DFT results

WC predicts that trigonal TaSi3C4 (space group P3m1, #156) (+3% uniaxial strain along [11-20], other dimensions held) has a N(E) within ~0.4 eV of EF of 0.154 states/eV per atom.

GW (G0W0@PBE) gives WMoSe4 (space group P-6m2) (remark: doubtful) a calculated Eg of 1.63 eV. In experiments on Mo0.5W0.5Se2 (monolayer, P63/mmc), the optical gap is 1.57 eV (monolayer, 300 K, photoluminescence).

PET-OMAD-S (machine-learned potential) predicts that SiGa (space group Fm-3m) has an energy relative to the I-4m2 phase of 51.46 meV/atom.

rev-vdW-DF2 predicts that Hg2Sb2O5 (space group P-3m1) has a N(E) within ~0.2 eV of EF of 0.187 states/eV per atom.